Computed values

We ran RPBE on NbMoSi4 [Cmme] and found that its calculated band-gap energy is 0.0 eV.

We ran PBE+D3 on LiAgIn2Te4 (lithium silver indium telluride) [I-4] (remark: without LO-TO splitting) and found that its ω_max(Γ) is 338 1/cm.

When YScAl2N4 (yttrium scandium aluminum nitride) [Pmm2] is calculated with PW91, the harmonic average of the effective mass of holes over crystal directions is 0.429 m0.

When BiTaO4 (bismuth tantalum oxide) [Cmmm] is calculated with PBE0@PBE, the calculated lowest direct band-gap energy E_dir is 3.756 eV. In experiments on BiTaO4 (P-1), the band gap is 2.77 eV (powder, UV-visible diffuse reflectance).

We ran EAM (force field) on B2 CoFe and found that its longitudinal wave velocity of the polycrystalline aggregate is 5.772 km s⁻¹, its isotropic aggregate VS is 2.857 km s⁻¹ and its elastic Debye temperature θD is 424.5 K.

We ran WC on In3NSb2 [Immm] and found that its average DOS within approximately ±0.2 eV of the Fermi level is 0.336 states/eV per atom.

We ran DFT-PBEsol on a 2D sheet of HfS2 (hafnium sulfide) (uniaxially strained in-plane by +1.5%, normal to a shortest lattice vector) and found that its frequency of the lowest Γ-point optical mode (negative values denote imaginary frequencies) is 152.7 1/cm.

We ran GLLB-SC on Ge3Si3N8 [R-3m] ((0001) biaxial strain, ε = +1%) and found that its calculated lowest direct band-gap energy E_dir is 3.276 eV.

When SbTaSe4 [P-6m2] ((0001) biaxial strain, ε = -1%) is calculated with PBE+D3(BJ), the average DOS within approximately ±0.2 eV of the Fermi level is 0.620 states/eV per atom, the E_strain is 2.316 meV atom⁻¹ and the avg. in-plane stress (+ = tension) is -1.619 GPa.

We ran GW (G0W0 from PBE) on Ga2TeSe [P3m1] and found that its calculated lowest direct band-gap energy E_dir is 0.952 eV. In the lab, GaTe0.5Se0.5 (alloy, monoclinic, C2/m) shows a band gap of 1.8 eV (nanostructure, photoluminescence).

When Sr3Bi2O8 (strontium bismuth oxide) [R-3m] (lattice fixed to that of Sr3V2O8) is calculated with DFT-PBE, the harmonic average of the effective mass of holes over crystal directions is 0.554 m0.

When the Fe-Co-Pd-Ni compound FeCoPdNi [Pmmm] (+3% strain along the [010] axis, no transverse cell relaxation) is calculated with DFT (r2SCAN), the average DOS within approximately ±0.2 eV of the Fermi level is 0.475 states/eV per atom, the average electron speed at the Fermi level is 4.646 10⁵ m/s, the spin polarization ratio near the Fermi energy is -39.24 % and the maximum local spin moment is 3.153 Bohr magnetons.